First-principles data

r²SCAN+SOC gives Hf4PtPd [P4/mmm] (-1.2% uniaxial strain along [001]) a calculated bandgap of 0.0 eV.

HSE06 predicts that La2Rh [Fm-3m, no. 225] has a calculated bandgap of 0.0 eV.

SCAN+rVV10 predicts that Hf3Ru2Cu [P4/mmm, no. 123] has a calculated bandgap of 0.0 eV.

HSE06 gives β-BaZrP2O8 a calculated bandgap of 5.8 eV.

r²SCAN+D3(BJ) predicts that F (elemental fluorine) [C2/m, no. 12] (at 3 GPa) (remark: doubtful) has a calculated bandgap of 3.2 eV.

HSEsol predicts that Zn5Cu4 [I4/mmm] (at 4 GPa) has a calculated bandgap of 0.0 eV.

DD-RSH-CAM gives ordered SrPb2Te2.5S0.5 [C2/m, no. 12] a calculated bandgap of 1.6 eV.

r2SCAN gives Ba3Zr2SnO9 [P-3m1] a calculated bandgap of 4.4 eV.

PBEsol predicts that AuCuGa2O4 [P-6m2, no. 187] (at 16 GPa) has a calculated bandgap of 0.4 eV.

PBEsol gives AuAsTe4 [C2/m, no. 12] (at 3 GPa) a calculated bandgap of 0.0 eV.

PBEsol gives CdAlSbTe [R3m] a calculated bandgap of 1.0 eV.

Measurements on unstrained RuAl2 (Fddd) find a band gap of 0.3 eV (polycrystal, 95% dense, Arrhenius fit of resistivity above 500 K). PBEsol predicts that RuAl2 [Fddd] (-3% biaxial strain in the (001) plane, other dimensions held) has a calculated bandgap of 0.0 eV.

PBEsol gives CsNa2Au3 [P4/mmm] a calculated bandgap of 0.0 eV.

M08-HX gives Cs2KMoBrF5 [I4mm] (+3% biaxial strain in the (001) plane) a calculated bandgap of 5.8 eV.

HSE06 gives HfTi2SiC4 [P3m1] (+0.8% biaxial strain in the (0001) plane) a calculated bandgap of 1.5 eV.

TASK predicts that In2BAlAs4 [R3m] has a calculated bandgap of 0.0 eV.

HSE06 gives Ca4BiTe2Br [I4/mmm, no. 139] a calculated bandgap of 1.8 eV.

HSE12 predicts that HfCrC [P3m1, no. 156] has a calculated bandgap of 0.0 eV.

HISS predicts that Al6PAs3Sb2 [P3m1, no. 156] has a calculated bandgap of 1.5 eV.

HSE12s predicts that Ti2V3Cr [R-3m, no. 166] has a calculated bandgap of 0.0 eV.

PBEsol+D3(BJ) gives Ba2AlSi [Amm2, no. 38] a calculated bandgap of 0.0 eV.

Experiment gives unstrained HfO2 (monoclinic, P21/c) a band gap of 5.7 eV. GW (G0W0 from HSE06) gives monoclinic HfO2 [P21/c] (+3% uniaxial strain along [001]) a calculated bandgap of 6.3 eV.

HSE06 gives Cs2SrZn2Se4 [C2/m] a calculated bandgap of 2.8 eV.

HSE06@PBE gives CaZn2P2 [P-3m1] (+1.5% biaxial strain in the (0001) plane) a calculated bandgap of 1.5 eV.

r2SCAN predicts that Nb4VN5 [Amm2, no. 38] has a calculated bandgap of 0.0 eV.

LAK predicts that ordered Cd0.25Hg0.75Te [I-42m, no. 121] (+2.25% [001]/[110] shear strain) has a calculated bandgap of 0.0 eV.

Measurements on MoN (hexagonal, ordered, P63mc) at ambient pressure find a band gap of 0 eV (a metal, no gap). HSE06 predicts that MoN (molybdenum mononitride) [P6_3/mmc, no. 194] (at 6 GPa) has a calculated bandgap of 0.0 eV.

TASK gives AcLuS3 [Cmcm, no. 63] a calculated bandgap of 2.1 eV.

PBEsol predicts that BaFe2C2 [I4/mmm] (-3% biaxial strain in the (001) plane) has a calculated bandgap of 0.0 eV.

r²SCAN+D3(BJ)-ATM gives Rb2SeCl4IBr [I4mm, no. 107] (+2.25% [100]/[001] shear strain) a calculated bandgap of 1.9 eV.

rSCAN predicts that La3YSc4S12 [Pm, no. 6] has a calculated bandgap of 2.1 eV.

HISS gives TaAs [I41md] (+1% uniaxial strain along [001]) a calculated bandgap of 0.0 eV.